Simulation summary

## AlHf₂ [I4/mcm, no. 140]
DFT-PBE results
lattice parameter along the a axis: 6.823 Å
c-axis length: 5.258 Å
D_calc: 10.42 g/cm³
⟨dNN⟩: 2.814 Å
average distance from Al to its 10 nearest neighbors: 2.851 Å
experimental value: a = 6.775 Å (polycrystal, X-ray powder diffraction), density = 10.283 g/cm³ (X-ray)

## cubic ZrBaO₃ [Pm3̄m, no. 221], Sr at the Ba position, 1-in-8 replacement
DFT-PBEsol results
substitutional energy: 0.19 eV

## SnPb₄S₄Se [I4mm, no. 107], (1 0 0) face, 8.5-Å-thick slab
DFT-PBE results
E_surf: 0.21 J/m²

## Sc4S3Se3, Pb substituting for Sc (next to 4 S and 2 Se) in a sheet, 1 in 8
SCAN results
remark: doubtful
work function φ: 5.99 eV

## In3Al2P5 [Cm], neutral Al vacancy (site 2 of 2), 30-atom cell
DFT-PBE results
mean outward displacement of first-shell atoms from the defect site: -0.001 Å
maximum change in position of a host atom: 0.378 Å

## A15 PbNb₃ [Pm3̄n, no. 223], neutral Pb vacancy, 32-atom simulation cell, Pb-rich chemical potentials
DFT (LDA) results
remark: doubtful: it includes the strain energy of another functional's geometry
formation enthalpy: 4.11 eV

## Bi4Sb2Te4S5, sheet
HSEsol results
electron affinity (EA): 4.78 eV

## AlSr₃As₃ [Cmce, no. 64], Si at the Al position, 1-in-4 replacement
DFT-PBE results
calculated widest gap in the density of states around EF: 0.817 eV
calculated electronic gap between occupied and empty levels: 0.000 eV

## wurtzite SiC, (101̄0) face, hydrogen-terminated film, 13.3 Å thick
DFT-PBEsol results
electron affinity (EA): 2.48 eV

## GaIn₃Sc₃N₇ [Cm, no. 8], neutral N vacancy (site 2 of 7), 42-atom supercell
DFT-PBEsol results
remark: doubtful
total spin moment ms of the cell: 0.001 μB
largest single-site spin moment (m_max): 0.000 μB

## C15 V₂Zr, Ti at the Zr position, 1-in-8 replacement
SevenNet-l3i5 (machine-learned potential) results
substitutional energy: 0.04 eV

## Mo₂TiHfSi₄ [Pmm2, no. 25]
PET-OMAD-S (machine-learned potential) results
bulk modulus B: 152 GPa

## MoWGe₂Si₂ [Cmmm, no. 65], (0 1 0) face, 16.2-Å-thick slab
BLYP results
density of states N(E) averaged over approximately EF ± 0.2 eV: 0.339 states/eV per atom

## SiGe [Pmna]
HSE06@PBE results
calculated direct gap Eg,dir: 1.149 eV

## AlInZnO₄ [Imma, no. 74]
DFT-r2SCAN results
V/N: 11.1 Å^3/atom

## Pt2S3Te [P3m1]
vdW-DF-C09 results
density of states N(E) averaged over approximately EF ± 0.4 eV: 0.257 states/eV per atom

## Li4Mg [C2/m], (100) surface, 6.8 Å film
DFT (LDA) results
work function φ: 2.83 eV

## Al₃Ga₂InN₆ [Cm, no. 8]
HSE06@PBE results
calculated energy gap: 2.89 eV

## AuYS2 [P3m1], (11-20) surface, 8.8 Å film
DFT-PBE results
remark: doubtful: the cells may differ in a second way, such as a distortion that only some of them made, so their differences needn't come from the stated change
⟨dNN⟩: 2.477 Å
separation of the closest pair of atoms: 2.361 Å

## AgSc₂NaO₄ [C2/m, no. 12], (0 1 0) face, 6.4-Å-thick slab
DFT-PBEsol results
electron affinity (EA): 2.04 eV

## Cu₅Au₂ [C2/m, no. 12], (1 0 0) face, 4.4-Å-thick slab
DFT-PBE results
work function φ: 4.84 eV

## In4AlGaAs6 [C222]
DFT-PBE results
average distance from Al to its 4 nearest neighbors: 2.520 Å

## In₂Al₂BP₅ [Cm, no. 8], (0 1 0) face, 7.7-Å-thick slab
DFT (LDA) results
calculated energy gap: 1.20 eV

## rocksalt SnTe [Fm3̄m, no. 225], (0 0 1) face, 6.3-Å-thick slab
DFT (LDA) results
remark: doubtful: it includes the strain energy of another functional's geometry
E_surf: 0.25 J/m²

## chalcopyrite AlCuS₂
r2SCAN+D3(BJ) results
remark: doubtful: it includes the strain energy of another functional's geometry
ΔHf: -1.01 eV/atom

## HgY [Pm3̄m, no. 221], neutral Hg self-interstitial, 32-atom supercell
DFT-r2SCAN results
density of states N(E) averaged over approximately EF ± 0.4 eV: 0.708 states/eV per atom

## zincblende GaAs [F4̄3m, no. 216]
rev-vdW-DF2 results
bulk modulus B: 59 GPa
experimental value: bulk modulus = 75 GPa (cubic)

## Ta2W2Mo [I4mm]
EAM (force field) results
modulus of rigidity (Hill average): 106.8 GPa
aggregate Young's modulus Y (VRH): 279.7 GPa
elastic stiffness coefficient c11: 364.3 GPa
elastic stiffness coefficient c12: 182.5 GPa
elastic stiffness coefficient c13: 182.0 GPa
elastic stiffness coefficient c33: 371.9 GPa

## griceite (LiF), (0 0 1) face, 10.0-Å-thick slab
HSE06@PBE results
calculated energy gap: 8.73 eV
experimental value: bulk LiF (Fm-3m): band gap = 14.2 eV

## bcc Au, (1 1 0) face, 4.6-Å-thick slab
DFT-r2SCAN results
density of states N(E) averaged over approximately EF ± 0.2 eV: 0.296 states/eV per atom

## RuNi₃GeSi [Pmn2₁, no. 31]
DFT (LDA) results
calculated energy gap: 0.00 eV

## Ge4Si3C3 [Cm], As substituting for Ge (site 3 of 4), 1 in 12
DFT-PBEsol results
remark: doubtful
substitutional energy: 1.39 eV